cubic Cl6 Cs2 Sc1 Tl1 (space group Fm-3m), +1.6% equibiaxial strain in (001) by DFT (LDA) => electron effective mass 1.28 mₑ
tetragonal Ca2 O6 Pb1 Sn1 (space group P4/mmm) by DFT-PBE => density of states within about 0.2 eV of the Fermi energy 0.016 states/eV per atom
trigonal C3 Ge2 Pb1 (space group P3m1) by MACE-MPA-0 (machine-learned potential) (remark: doubtful: it relaxed to a cell whose proportions differ from the given one's by over 8%) => ΔH_f 0.80 eV per atom
monoclinic C3 Si3 Ta5 Ti1 (space group Cm), (001) biaxial strain, ε_∥ = -2.25%, ε_⊥ = 0 by DFT-PBEsol => mean nearest-neighbour distance 2.207 Å, minimum distance from C to its nearest neighbors 2.057 Å, maximum first-shell C–neighbour separation r_max 2.344 Å
B1 N1, ultrathin sheet, in-plane strain: +1.5%, biaxial by DFT-PBEsol => softest optical mode frequency at q = 0 (negative if unstable) 806.4 cm⁻¹
trigonal C6 Ta5 V1 (space group P-3m1), +3% strain applied along the [11-20] axis by DFT-PBE => average strain perpendicular to the loading direction -0.713 %
Nb2O5 (space group Pmmn) by DFT-PBEsol => unit cell dimension a 3.817 Å, b-axis lattice constant 12.89 Å, unit-cell parameter c 3.944 Å, ρ_calc 4.547 g/cm^3, mean nearest-neighbour distance 1.862 Å, minimum distance from O to its nearest neighbors 1.791 Å; vs experiment: Nb2O5 (phase not stated): density = 4.47 g/cm³ (given as specific gravity)
trigonal Mg3 S2 Se1 (space group P-3m1) by HSE06@PBE => calculated band gap E_g 3.04 eV
trigonal Fe1 Ni5 (space group P-3m1), -2.4% strain applied along the [0001] axis by DFT-PBE => density of states within about 0.2 eV of the Fermi energy 1.377 states/eV per atom, degree of spin polarisation around E_F -74.88 %, largest local spin magnetic moment μ_spin 2.515 Bohr magnetons, elastic strain energy 6.629 meV atom⁻¹, uniaxial normal stress (compression negative) -7.936 GPa
trigonal As2 Sr1 Zn2 (space group P-3m1) by r²SCAN+D3(BJ) => atomic volume 21.9 Å³ per atom
rhombohedral K1 Li1 Nb2 O6 (space group R3m) by DFT-PBE => atomic volume 17.1 Å³ per atom
orthorhombic In1 Lu1 Sn1 (space group Imma) by revPBE => density of states within about 0.2 eV of the Fermi energy 0.523 states/eV per atom
trigonal ordered Na0.5Li0.5S (space group P3m1), +1% equibiaxial strain in (0001) by DFT-PBE => directionally averaged hole effective mass (harmonic mean) 1.452 mₑ, elastic strain energy 0.946 meV atom⁻¹, mean biaxial stress (tension positive) 0.763 GPa
rhombohedral Ag1 Cu2 Pt1 (space group R-3m) by PET-OMAD-S (machine-learned potential) => bulk modulus 163 GPa
tetragonal Nb1 O6 Ru1 Sr2 (space group I4/m), +0.75% equibiaxial strain in (001) by DFT-PBE => density of states within about 0.2 eV of the Fermi energy 0.337 states/eV per atom, degree of spin polarisation around E_F -85.10 %, largest local spin magnetic moment μ_spin 0.769 Bohr magnetons, elastic strain energy 1.194 meV atom⁻¹, mean biaxial stress (tension positive) 2.257 GPa
ScYOsMg (space group F-43m) by DFT (r2SCAN) => atomic volume 20.3 Å³ per atom
CuSe (space group P4/nmm) by vdW-DF-cx => ΔH_f 0.02 eV per atom; vs experiment: CuSe (P63/mmc): formation enthalpy = -39.6 kJ/mol (at 298 K, by calorimetry)
monoclinic ordered Mg0.25Zn0.75O (space group Cm), -1.2% equibiaxial strain in (100) by DFT-PBE (remark: doubtful: it includes the strain energy of another functional's geometry) => elastic strain energy 8.053 meV atom⁻¹
TiSi2 (space group Fm-3m) by DFT (LDA) => density of states within about 0.2 eV of the Fermi energy 1.106 states/eV per atom, average Fermi velocity 3.335 10⁵ m/s
orthorhombic MgGeN2 (space group Pna21), +2% uniaxial strain along [010] by DFT-PBEsol => directionally averaged hole effective mass (harmonic mean) 0.553 mₑ, elastic strain energy 2.571 meV atom⁻¹, uniaxial normal stress (compression negative) 3.573 GPa
B2 NiSi (space group Pm-3m) by TPSS (remark: doubtful: it includes the strain energy of another functional's geometry) => ΔE (vs. P213 phase) 108.7 meV atom⁻¹
Mo1 Se4 Ta1, ultrathin sheet, uniaxially strained in-plane by +1.5%, normal to a shortest lattice vector by DFT-PBE => calculated band gap E_g 0.00 eV
face-centered cubic Co by DFT (r2SCAN) => bulk modulus 208 GPa; vs experiment: bulk modulus = 182 GPa (300 K)
monoclinic Al3 As2 Ga2 N3 (space group Cm) by PET-OMat-S (machine-learned potential) (remark: without LO-TO splitting) => highest-frequency Γ mode without LO–TO splitting 679 cm⁻¹
orthorhombic Al3 As1 Sb2 (space group Imm2) by HSE06@PBE => calculated band gap E_g 1.59 eV
monoclinic Se5 Te1 (space group C2), +3% equibiaxial strain in (010) by SevenNet-l3i5+D3(BJ) (machine-learned potential) => atomic volume 27.2 Å³ per atom
monoclinic Cu5 Ir1 (space group C2/m), at the lattice parameters of NiCu5 by DFT (r2SCAN) => calculated band gap E_g 0.00 eV
MgZn2O3 (space group P3m1), -1% biaxial strain in the (0001) plane by rigid-ion Morse (force field) => softest optical mode frequency at q = 0 (negative if unstable) 54.00 cm⁻¹
PdNi (space group P-6m2), +1.5% biaxial strain in the (10-10) plane by DFT-PBEsol => total magnetic moment per atom 0.57 μB per atom
HgCdTe2 (space group Ima2) by rev-vdW-DF2 => ΔH_f -0.34 eV per atom
tetragonal Ba1 O6 Sr1 Ti2 (space group P4mm) by GW (G0W0 from PBE) => calculated E_g^dir 3.919 eV; vs experiment: Ba1 O6 Sr1 Ti2 (alloy, Pm-3m): smallest direct gap = 3.96 eV (film, optical transmittance)
monoclinic ordered Cd0.25Zn0.75O (space group C2/m) by SevenNet-l3i5 (machine-learned potential) => bulk modulus 140 GPa